[AK13] SrYCuS2Se in Cmcm, No. 63: theoretical band gap = 2.03 eV
[HSE06 hybrid DFT] LuFeNO in P4/mmm, No. 123, collinear uudd ordering (remark: doubtful: the cells may be in different spin or electronic states, so their differences needn't come from the stated change): theoretical band gap = 0.33 eV
[HSE12s] CoAl2SO8 in Cmmm, No. 65: theoretical band gap = 1.69 eV
[HSE06 hybrid DFT] Al3Ga4N4As3 in Imm2, No. 44: theoretical band gap = 0.00 eV
[HISS] C3H5N3O8 in Cmc21, at 8 GPa: theoretical band gap = 6.31 eV
[SG4] Mg3Hg3Se5Te in P3m1, on the lattice of Cd3Hg3Se5Te: theoretical band gap = 0.00 eV
[rev-vdW-DF2] CF5NS2 in P-1, No. 2, (100) biaxial strain, ε = +1%: theoretical band gap = 2.71 eV
[PBEsol+DMFT] CuAs2O6 in P-1, No. 2, [010] axis strained by -2.4%, remaining dimensions unchanged: theoretical band gap = 3.51 eV
[HSE06 hybrid DFT] Pb2SeS in P-4m2: theoretical band gap = 0.92 eV; vs experiment: PbS0.5Se0.5 (alloy, Fm-3m): band gap 0.33 eV (300 K)
[HSE06 hybrid DFT] Ag2In2STe3 in C2, at 3 GPa: theoretical band gap = 1.19 eV
[HISS] NaCrHfTe4 in Cm, spins ferromagnetic: theoretical band gap = 0.62 eV
[HSEsol] Pb3YTe4 in Cmmm, No. 65: theoretical band gap = 0.00 eV
[HSE06 hybrid DFT] Ba2CN2Cl2 in C2/m, No. 12, at the lattice parameters of Eu2CN2Cl2: theoretical band gap = 5.17 eV
[GGA-PBEsol] ordered W0.5Mo0.5O3, two-dimensional structure: theoretical band gap = 1.13 eV
[r²SCAN+D3(BJ)] HfSn2Te6 in C2/m, No. 12, [001] axis strained by -1.5%, remaining dimensions unchanged: theoretical band gap = 0.00 eV
[r2SCAN meta-GGA] Fe2PtNiN in P4/mmm, at 15 GPa: theoretical band gap = 0.00 eV
[PBEsol+SOC] W3Pd2 in I4/mmm, on the lattice of Nb3Pd2: theoretical band gap = 0.00 eV
[B3LYP] YAlCl6 in C2, +1% biaxial strain in the (001) plane: theoretical band gap = 6.19 eV
[r²SCAN-L] La3RuSn in Fmmm: theoretical band gap = 0.00 eV
[WC] NbV3Co4Si4 in Pm: theoretical band gap = 0.00 eV
[HSE06 hybrid DFT] Zr3PdNi3As4 in Pm, No. 6: theoretical band gap = 0.00 eV
[HSE06+D3(BJ)] TaPt2Se3Te3 in Cm, No. 8, at 2 GPa: theoretical band gap = 0.00 eV
[GGA-PBEsol] CrB-type NbB, (001) biaxial strain, ε = +1.5%: theoretical band gap = 0.00 eV; vs experiment: unstrained NbB (Cmcm): band gap 0 eV (a metal, no gap)
[HISS] Nb3Ni2 in P63/mmc, No. 194: theoretical band gap = 0.00 eV
[r2SCAN meta-GGA] Sr4Sn3O10 in I4/mmm: theoretical band gap = 2.62 eV
[HSE06 hybrid DFT] CMn2 in C2/m, spins up-up-down-down: theoretical band gap = 0.00 eV
[DD-r²SCANH] Mg6GeO8 in Fm-3m, No. 225, (001) biaxial strain, ε = -0.8%: theoretical band gap = 8.10 eV
[HSE06 hybrid DFT] ordered Hf0.75Zr0.25O2 in P-4m2, No. 115: theoretical band gap = 6.08 eV
[AM05] Ru4CuAl5 in P4/mmm, No. 123, under uniaxial strain of -1.5% in the [100] direction: theoretical band gap = 0.00 eV
[BEEF-vdW] AuGa2 in Pbca, No. 61, at the lattice parameters of AuSn2: theoretical band gap = 0.00 eV; vs experiment: unstrained AuGa2 (CaF2 type, Fm-3m): band gap 0 eV (a metal, no gap)
[HSEsol] RuPtCuAl in F-43m, No. 216: theoretical band gap = 0.00 eV
[HSE06 hybrid DFT] Mg5ZnSTe5 in P3m1, No. 156: theoretical band gap = 2.41 eV